Calculated properties

Within PET-MAD-S 1.6 (machine-learned potential), PbZnS2 in R3m is found to have a shear modulus (Hill average) of 19.20 GPa, a Young's modulus (Hill average) of 50.23 GPa, an elastic constant C11 of 83.19 GPa, an elastic constant C12 of 37.36 GPa, an elastic constant C13 of 19.13 GPa and an elastic constant C33 of 77.28 GPa.

As measured, SnSe2 (P-3m1) has a volume of 25.64 Å³/atom (diffraction). tin diselenide in I-42d was studied in PBE, where its volume equals 34.6 Å³ per atom.

The (010) surface of TiSi in Cmmm (14.6 Å film) was studied in MACE-MPA-0 (machine-learned potential), where its surface energy equals 1.22 J/m².

A neutral Si vacancy (10-fold site) in pentatantalum trisilicide in Fmmm (silicon-rich, 32 atoms/cell) was studied in PET-MAD-S 1.6 (machine-learned potential), where its formation energy equals 3.85 eV.

Within PBE, the Mg3Zn2O5(001) surface in Immm (22.7 Å thick) is found to have an electron affinity of 4.43 eV.

A Ge-for-P substitution (site 1 of 2) in BaSrCd4P4 in P-1 (site fraction 1/12) was studied in PBE (remark: doubtful), where its net spin moment of the cell equals 0.168 μB and its largest spin moment on one atom equals 0.091 μB.

Within PBE, GeHf2O6 in C222 is found to have a density of 4.327 g/cm³, a mean distance to the nearest neighbour of 1.844 Å, a lattice constant a of 6.063 Å, a lattice constant b of 10.16 Å, a lattice constant c of 6.550 Å and a mean distance from Hf to its 4 nearest neighbours of 1.953 Å.

In the lab, bulk GaAs (F-43m) shows a band gap of 1.42 eV (298 K, direct). Within PBE0@PBE, the zinc blende gallium arsenide(110) surface in F-43m (8.1 Å thick) is found to have a theoretical smallest direct gap of 2.392 eV.